compound, symmetry, method, remark, result, measured
Cl3 Cu1 Rb2, No. 62, HSE06, -, calculated least direct gap 3.93 eV; calculated band gap with spin-orbit coupling 3.89 eV, -
C16H17NO3S, No. 2, HSE06, -, calculated least direct gap 3.86 eV; calculated band gap with spin-orbit coupling 3.86 eV, -
Cs2 H1 Li1 Se1, No. 38, HSE06, -, calculated least direct gap 3.26 eV; calculated band gap with spin-orbit coupling 3.13 eV, -
Sr3DyRhO6, R-3c, GW (G₀W₀@r2SCAN), 4f levels left out, calculated least direct gap 4.29 eV; quasiparticle weight at valence top 0.75; quasiparticle weight at conduction bottom 0.77, -
Ba1 Mg2 N2, No. 164, HSE06, -, calculated least direct gap 2.29 eV; calculated band gap with spin-orbit coupling 1.94 eV, -
MgHg4Te5, I-4m2, HSE06, -, calculated least direct gap 0.49 eV; calculated band gap with spin-orbit coupling 0.20 eV; calculated least direct gap with spin-orbit coupling 0.20 eV, -
Cr2VS4, Cm, HSE06, -, calculated least direct gap 1.21 eV, -
As2 Cs4 Na1 Rb1, No. 187, HSE06, -, calculated least direct gap 0.77 eV; calculated band gap with spin-orbit coupling 0.38 eV, -
cubic Na3Sb, -, HSE06, -, calculated least direct gap 1.15 eV; calculated band gap with spin-orbit coupling 0.96 eV; calculated least direct gap with spin-orbit coupling 0.96 eV, "Na3Sb (hexagonal, P63/mmc): band gap 1.1 eV (n-type photocathode); Na3Sb (α, P63/mmc): band gap 1.1 eV"
O7 W2 Y2, No. 12, HSE06, -, calculated least direct gap 1.16 eV, -
C16H14CdN2O6, No. 15, HSE06, -, calculated least direct gap 3.74 eV; calculated band gap with spin-orbit coupling 3.69 eV, -
Nb3 S6 W1, No. 182, HSE06, -, calculated least direct gap 0.28 eV, -
Am1 K3 O8 P2, No. 11, r2SCAN, -, calculated least direct gap 0.56 eV; calculated band gap with spin-orbit coupling 0.43 eV, -
Cl5 Cs1 Cu1 Rb2, No. 72, r2SCAN+rVV10, -, calculated least direct gap 0.71 eV, -
ScPS4, P21/c, r2SCAN+rVV10, -, calculated least direct gap 2.02 eV, -
Fr2NbI2Br4, I4/mmm, r2SCAN+rVV10, -, calculated least direct gap 0.13 eV; calculated band gap with spin-orbit coupling 0.10 eV, -
Na2HgCdF8, P-1, HSE06, -, calculated least direct gap 0.54 eV, -
C10H6F2N4, No. 2, HSE06, -, calculated least direct gap 2.39 eV; calculated band gap with spin-orbit coupling 2.35 eV, -
Cl10 Hg3 Rb4, No. 139, HSE06, -, calculated least direct gap 2.66 eV; calculated band gap with spin-orbit coupling 1.01 eV; calculated least direct gap with spin-orbit coupling 2.61 eV, -
Fr2LiHoBr6, Fm-3m, HSE06, 4f levels left out, calculated least direct gap 5.45 eV; calculated band gap with spin-orbit coupling 5.28 eV; calculated least direct gap with spin-orbit coupling 5.28 eV, -
Cd1 Cl4 Na1 Tl1, No. 11, r2SCAN+rVV10, -, calculated least direct gap 4.10 eV; calculated band gap with spin-orbit coupling 3.87 eV, -
ZnMnCr2O6, R3, HSE06, -, calculated least direct gap 2.91 eV, -
As1 In3 Te3, No. 8, HSE06, -, calculated least direct gap 0.45 eV; calculated band gap with spin-orbit coupling 0.36 eV; calculated least direct gap with spin-orbit coupling 0.36 eV, -
H2 S1, No. 142, r2SCAN+rVV10, -, calculated least direct gap 3.65 eV, -
Cu1 F2, No. 61, HSE06, -, calculated least direct gap 5.02 eV, -
Ca3MnN4, Pmn21, HSE06, -, calculated least direct gap 1.56 eV, -
Pu1 Sc2 Se6 Tl3, No. 12, HSE06, -, calculated least direct gap 1.56 eV, -
Na3Cr3TaS8, C2/m, HSE06, -, calculated least direct gap 0.37 eV, -
Cl6 Cu1 Pd1 Tl1, No. 5, HSE06, -, calculated least direct gap 1.57 eV, -
Ca3SiO, Imma, GW (G₀W₀@r2SCAN), -, calculated least direct gap 0.83 eV; quasiparticle weight at valence top 0.70; quasiparticle weight at conduction bottom 0.71, "band gap 0.87 eV (powder, diffuse reflectance)"
Ir1 Ni1 O6 Sr1, No. 149, r2SCAN+U, -, calculated least direct gap 0.68 eV; calculated band gap with spin-orbit coupling 0.56 eV, -
K2 Pb1 S4 Zn2, No. 12, HSE06, -, calculated least direct gap 2.46 eV; calculated band gap with spin-orbit coupling 2.04 eV; calculated least direct gap with spin-orbit coupling 2.25 eV, -